{"formula": "InGa2N3", "sg": "Imm2", "xc": "r2SCAN meta-GGA", "mass density [g/cc]": 6.455, "mean nearest-neighbor separation [Å]": 1.980, "a [Å]": 3.286, "b lattice parameter [Å]": 9.907, "cell parameter along the c axis [Å]": 4.683, "mean bond length between the N site and its 4 nearest neighbours [Å]": 2.025}
{"formula": "ordered Zr0.5Ti0.5N", "sg": "Cmmm", "case": "under biaxial strain of +1% in the (010) plane", "xc": "DFT (PBEsol)", "average DOS within approximately ±0.4 eV of the Fermi level [states/eV per atom]": 0.388, "ΔE vs. the undeformed cell [meV/atom]": 3.384, "mean in-plane normal stress in the tension-positive convention [GPa]": 5.226}
{"formula": "HfMoCN", "sg": "P3m1", "xc": "DFT (PBEsol)", "mass density [g/cc]": 11.40, "mean nearest-neighbor separation [Å]": 2.197, "a [Å]": 2.969, "cell parameter along the c axis [Å]": 5.730, "mean bond length between the Mo site and its 6 nearest neighbours [Å]": 2.169}
{"formula": "Ti2IrPdSi4", "sg": "Pm", "xc": "r²SCAN+rVV10", "average DOS within approximately ±0.2 eV of the Fermi level [states/eV per atom]": 0.395}
{"formula": "Ti5C2N3", "sg": "I4/mmm", "case": "-1% biaxial strain in the (110) plane", "xc": "revTPSS", "average DOS within approximately ±0.2 eV of the Fermi level [states/eV per atom]": 0.319}
{"formula": "lead sulfate", "sg": "Pmn21", "xc": "DFT (PBEsol)", "remark": "doubtful", "directional harmonic mean hole mass ⟨1/m_h*⟩⁻¹ [m_0]": 0.787}
{"formula": "CaMgTi2O6", "sg": "Imm2", "xc": "DFT (PBEsol)", "E_form [eV per atom]": -3.11}
{"formula": "zinc-blende magnesium selenide", "expt.": "MgSe (Fm-3m): bulk modulus 62.8 GPa (powder, energy-dispersive X-ray diffraction under pressure)", "xc": "DFT (PBEsol)", "bulk modulus [GPa]": 48}
{"formula": "L12 FePt3", "sg": "Pm-3m", "expt.": "volume 14.42 Å³/atom (diffraction)", "xc": "DFT (PBE)", "remark": "not the ground state", "cell volume per atom [Å³ per atom]": 14.9}
{"formula": "barium manganese arsenide", "sg": "I4/mmm", "case": "under 20 GPa", "xc": "TPSS", "total magnetic moment per atom [Bohr magnetons per atom]": 0.67}
{"formula": "Zn2GeHfO6", "sg": "R3", "xc": "DFT (PBEsol)", "E_form [eV per atom]": -2.15}
{"formula": "cadmium sulfide", "sg": "P63mc", "case": "fixed CdSe cell", "expt.": "unstrained CdS (P63mc): band gap 2.4 eV (295 K)", "xc": "B3LYP", "calculated lowest direct band-gap energy E_dir [eV]": 1.941}